r2SCAN meta-GGA run on TcNi6Ga (P4/mmm, no. 123) finished: largest atomic moment = 0.95 μB, magnetisation = 0.27 T, size of the spin polarisation at Fermi level = 40 %, lead of parallel spins over the best other order = 23 meV per magnetic atom
r2SCAN+U run on MnO2 (C2/m) finished: largest atomic moment = 2.70 μB, magnetisation = 0.69 T, lead of parallel spins over the best other order = -15 meV per magnetic atom [experiment: MnO2 (P42/mnm): ordered moment 2.34 μB (for Mn)]
r2SCAN+rVV10 run on Rb2LiWCl6 (Fm-3m, no. 225) finished: largest atomic moment = 1.78 μB, magnetisation = 0.00 T, lead of parallel spins over the best other order = -12 meV per magnetic atom
r2SCAN meta-GGA run on U2AsP (R-3m, no. 166) finished: largest atomic moment = 2.29 μB, magnetisation = 0.00 T, size of the spin polarisation at Fermi level = 0.0 %, lead of parallel spins over the best other order = -10 meV per magnetic atom
r2SCAN+U+rVV10 run on MnPoBr6 (C2) (remark: the magnetic order is undecided) finished: largest atomic moment = 4.55 μB, magnetisation = 0.00 T, lead of parallel spins over the best other order = 0.0 meV per magnetic atom
r2SCAN+U+rVV10 run on MnCl2 (P-1) finished: largest atomic moment = 4.50 μB, magnetisation = 0.58 T, lead of parallel spins over the best other order = -16 meV per magnetic atom
r2SCAN meta-GGA run on CaMn3O6 (R-3) finished: largest atomic moment = 3.94 μB, magnetisation = 0.00 T, lead of parallel spins over the best other order = -41 meV per magnetic atom
r2SCAN meta-GGA run on Rb2FeVO5 (P21, no. 4) finished: largest atomic moment = 3.52 μB, magnetisation = 0.00 T, lead of parallel spins over the best other order = -291.7 meV per magnetic atom